At the DFT (r2SCAN) level, rhombohedral RuTi2Zr2 in R-3m shows a lowest optical-branch frequency at the BZ center (negative for an imaginary mode) of 156.6 cm-1.

According to DFT (r2SCAN), tetragonal SnZn2GeP4 in I-4 has a lowest optical-branch frequency at the BZ center (negative for an imaginary mode) of 93.17 cm-1, a mean electronic dielectric constant ε∞ of 10.57 and a zero-frequency electronic refractive index (directional average) of 3.251.

At the DFT (r2SCAN) level, trigonal Al2InScO6 in P-3m1 (4 GPa) shows a lowest optical-branch frequency at the BZ center (negative for an imaginary mode) of 117.0 cm-1.

According to rVV10, ScGe2BiSe5 in P3m1 has a lowest optical-branch frequency at the BZ center (negative for an imaginary mode) of 27.50 cm-1.

According to DFT-PBEsol, rhombohedral Cr2NbC2 in R-3m (under uniaxial strain of -0.75% in the [1-100] direction) has a lowest optical-branch frequency at the BZ center (negative for an imaginary mode) of 146.4 cm-1.

Experiment gives unstrained TiO2 (P42/mnm) an electronic permittivity of 6.34 (average over crystal directions). Experiment gives unstrained TiO2 (phase not stated) a refractive index of 2.71 (polymorph). At the r2SCAN+D3(BJ)-ATM level, TiO2-II in Pbcn (+5.4% shear strain between [001] and [100]) shows a lowest optical-branch frequency at the BZ center (negative for an imaginary mode) of 147.2 cm-1, a mean electronic dielectric constant ε∞ of 6.715 and a zero-frequency electronic refractive index (directional average) of 2.591.

At the DFT-PBEsol level, rhombohedral Ga7P3As2Sb2 in R3m shows a lowest optical-branch frequency at the BZ center (negative for an imaginary mode) of 31.71 cm-1.

At the PET-OMAD-S (machine-learned potential) level, orthorhombic Al3CuRu2 in Cmmm (with the lattice vectors of Ru2AuAl3) shows a lowest optical-branch frequency at the BZ center (negative for an imaginary mode) of 124.5 cm-1.

At the MACE-MPA-0 (machine-learned potential) level, trigonal In2Cu3Mg in P-3m1 shows a lowest optical-branch frequency at the BZ center (negative for an imaginary mode) of 42.52 cm-1.

According to DFT-PBEsol, tetragonal MoKLiO4 in I-4 (with the lattice vectors of LiAgMoO4) has a lowest optical-branch frequency at the BZ center (negative for an imaginary mode) of -50.29 cm-1, a mean electronic dielectric constant ε∞ of 2.760, a zero-frequency electronic refractive index (directional average) of 1.661 and a birefringence Δn (ne − no) of 0.017.

At the DFT-PBEsol level, tetragonal LuYPSbO8 in I-4m2 shows a lowest optical-branch frequency at the BZ center (negative for an imaginary mode) of 79.48 cm-1, a mean electronic dielectric constant ε∞ of 3.723 and a zero-frequency electronic refractive index (directional average) of 1.930.

At the PET-MAD-S 1.6 (machine-learned potential) level, trigonal Cd2RaSb2 in P-3m1 shows a lowest optical-branch frequency at the BZ center (negative for an imaginary mode) of 42.99 cm-1.